DFT-r2SCAN run on TaNb2In in P42/mmc, #131 finished: enthalpy of formation = 0.0 eV atom⁻¹
DFT-r2SCAN run on Mg3BiN in Pm-3m, #221 finished: enthalpy of formation = -0.6 eV atom⁻¹
r2SCAN+U run on VO(AsO4) in P4/n, #85 finished: enthalpy of formation = -1.8 eV atom⁻¹
DFT-r2SCAN run on La2PtP2 in Pnma finished: enthalpy of formation = -1.6 eV atom⁻¹
DFT (LDA) run on Sc6Ti2O13 in Amm2 finished: enthalpy of formation = -3.7 eV atom⁻¹
r2SCAN+U run on NiCr2O7 in Pnma, #62 finished: enthalpy of formation = -1.5 eV atom⁻¹
DFT-HSE06 run on wurtzite-derived BeSiN2 finished: enthalpy of formation = -1.3 eV atom⁻¹
DFT-r2SCAN run on Zr7Cu10 in Cmce finished: enthalpy of formation = -0.2 eV atom⁻¹; vs observed: Zr7Cu10 (Aea2): formation enthalpy -209.3 kJ/mol (high-temperature calorimetry)
DFT-r2SCAN run on Co4Be17Al3 in P-43m, #215 finished: enthalpy of formation = -0.3 eV atom⁻¹
DFT-r2SCAN run on NbNiH3 in Cmcm, #63 finished: enthalpy of formation = -0.2 eV atom⁻¹
DFT-r2SCAN run on GeO in P212121, #19 finished: enthalpy of formation = -1.2 eV atom⁻¹; vs observed: GeO (phase not stated): formation enthalpy -261.9 kJ/mol, or -1.357 eV/atom (298.15 K, brown form)
optB86b-vdW run on Mo2SiSe2S4 in C2/m, #12 finished: enthalpy of formation = -0.8 eV atom⁻¹
r2SCAN+U run on Cu3(BO3)2 in P6/m, #175 finished: enthalpy of formation = -1.5 eV atom⁻¹
DFT-r2SCAN run on oP10-CrB4 finished: enthalpy of formation = -0.3 eV atom⁻¹
r2SCAN+rVV10 run on MgInSb in P4/nmm, #129 finished: enthalpy of formation = -0.2 eV atom⁻¹
r2SCAN+rVV10 run on cubic perovskite KMgH3 finished: enthalpy of formation = -0.4 eV atom⁻¹
DFT-r2SCAN run on NiMn5N5 in P4/nmm finished: enthalpy of formation = -0.5 eV atom⁻¹
DFT-HSE06 run on V2Ir2Ge9 in Imm2, #44 finished: enthalpy of formation = -0.2 eV atom⁻¹
r2SCAN+U run on Ca2CuTaO6 in P21/c, #14 finished: enthalpy of formation = -2.7 eV atom⁻¹
r2SCAN+rVV10 run on K10Ge(PO4)4 in P1, #1 finished: enthalpy of formation = -2.4 eV atom⁻¹
r2SCAN+U run on CaBiFeTiO6 in R3, #146 finished: enthalpy of formation = -2.5 eV atom⁻¹
DFT-r2SCAN run on Ga3GeO6 in Cm, #8 finished: enthalpy of formation = -1.8 eV atom⁻¹
r2SCAN+rVV10 run on BeInAlSiAs4 in I-4, #82 finished: enthalpy of formation = -0.4 eV atom⁻¹
DFT-PBEsol run on BiScTeO6 in P212121, #19 finished: enthalpy of formation = -1.9 eV atom⁻¹